Simulation summary

1. Ba$_{2}$TaSnO$_{6}$ [P4/mmm]: PBEsol stiffness matrix element C44 69.76 GPa, VRH Poisson's ratio 0.250, polycrystalline longitudinal sound velocity 5.618 km s⁻¹, polycrystalline shear wave velocity 3.243 km s⁻¹, elastic-constant Debye temperature T$_{D}$ 439.5 K
2. CdZnTe2 [R3m]: PET-OMat-S (machine-learned potential) stiffness matrix element C44 14.65 GPa, VRH Poisson's ratio 0.310, polycrystalline longitudinal sound velocity 3.283 km s⁻¹, polycrystalline shear wave velocity 1.722 km s⁻¹, elastic-constant Debye temperature T$_{D}$ 179.0 K
3. CoAg [P6$_{3}$/mmc]: EAM (force field) stiffness matrix element C44 42.27 GPa, VRH Poisson's ratio 0.351, polycrystalline longitudinal sound velocity 4.716 km s⁻¹, polycrystalline shear wave velocity 2.262 km s⁻¹, elastic-constant Debye temperature T$_{D}$ 312.0 K
4. TiTaAl$_{2}$ [P4/mmm]: PET-OMat-S (machine-learned potential) stiffness matrix element C44 113.4 GPa, VRH Poisson's ratio 0.273, polycrystalline longitudinal sound velocity 5.572 km s⁻¹, polycrystalline shear wave velocity 3.113 km s⁻¹, elastic-constant Debye temperature T$_{D}$ 405.1 K
5. PbAs2Se2Te2 [R-3m]: LDA stiffness matrix element C44 29.97 GPa, VRH Poisson's ratio 0.238
6. BaO [P4/nmm], on the lattice of PbO: optB88-vdW stiffness matrix element C44 17.54 GPa
7. LiAlTe$_{2}$ [R$\bar{3}$m]: PBE stiffness matrix element C44 17.80 GPa, VRH Poisson's ratio 0.224, polycrystalline longitudinal sound velocity 3.780 km s⁻¹, polycrystalline shear wave velocity 2.253 km s⁻¹, elastic-constant Debye temperature T$_{D}$ 255.0 K
8. Ge$_{2}$S$_{3}$Te [R$\bar{3}$m]: SevenNet-l3i5 (machine-learned potential) stiffness matrix element C44 18.31 GPa, VRH Poisson's ratio 0.318, polycrystalline longitudinal sound velocity 3.774 km s⁻¹, polycrystalline shear wave velocity 1.950 km s⁻¹, elastic-constant Debye temperature T$_{D}$ 230.3 K
9. CoNiAl2 [P3m1]: EAM (force field) (remark: doubtful: it relaxed to a cell whose proportions differ from the given one's by over 8%) stiffness matrix element C44 38.79 GPa
10. NaScF$_{4}$ [R$\bar{3}$m]: SevenNet-0 (machine-learned potential) stiffness matrix element C44 33.43 GPa, VRH Poisson's ratio 0.300, polycrystalline longitudinal sound velocity 5.593 km s⁻¹, polycrystalline shear wave velocity 2.988 km s⁻¹, elastic-constant Debye temperature T$_{D}$ 426.0 K
11. bcc W: PBE stiffness matrix element C44 143.5 GPa, VRH Poisson's ratio 0.290, polycrystalline longitudinal sound velocity 5.161 km s⁻¹, polycrystalline shear wave velocity 2.806 km s⁻¹, elastic-constant Debye temperature T$_{D}$ 368.6 K [experiment: C44 152.7 GPa (single crystal, 293 K, ultrasonic), Poisson's ratio 0.28 (bcc), longitudinal speed of sound 5410 m/s (polycrystal, drawn), transverse speed of sound 2840 m/s (bcc), Debye temperature 400 K (compiled low-temperature limit)]
12. NbMoN$_{2}$ [P$\bar{6}$m2]: MACE-MPA-0 (machine-learned potential) stiffness matrix element C44 141.5 GPa
13. CdZnSSe [P3m1]: Stillinger-Weber (force field) stiffness matrix element C44 33.80 GPa, VRH Poisson's ratio 0.282, polycrystalline longitudinal sound velocity 4.771 km s⁻¹, polycrystalline shear wave velocity 2.628 km s⁻¹, elastic-constant Debye temperature T$_{D}$ 304.0 K
14. trigonal Te [P3$_{1}$21]: LDA stiffness matrix element C44 49.13 GPa, VRH Poisson's ratio 0.240, polycrystalline longitudinal sound velocity 3.335 km s⁻¹, polycrystalline shear wave velocity 1.950 km s⁻¹, elastic-constant Debye temperature T$_{D}$ 202.6 K [experiment: C44 31.2 GPa (trigonal, single crystal), Poisson's ratio 0.33 (hexagonal), longitudinal speed of sound 2610 m/s, transverse speed of sound 1.41 km/s (polycrystal, 98% dense, ultrasonic pulse-echo), Debye temperature 153 K (low-temperature value)]
15. wurtzite BP [P63mc]: PET-OMat-S (machine-learned potential) stiffness matrix element C44 137.2 GPa
16. Ag$_{2}$CuAl [P4/mmm]: EAM (force field) stiffness matrix element C44 56.27 GPa, VRH Poisson's ratio 0.351, polycrystalline longitudinal sound velocity 4.687 km s⁻¹, polycrystalline shear wave velocity 2.244 km s⁻¹, elastic-constant Debye temperature T$_{D}$ 299.5 K